Tb3Se4 (I-43d): theory against experiment

### Volume
| source | value | notes |
|---|---|---|
| DFT-r2SCAN | 23.45 Å³/atom | calculated |
| r²SCAN+rVV10 | 23.26 Å³/atom | calculated |
| lab | 23.60 Å³/atom | diffraction |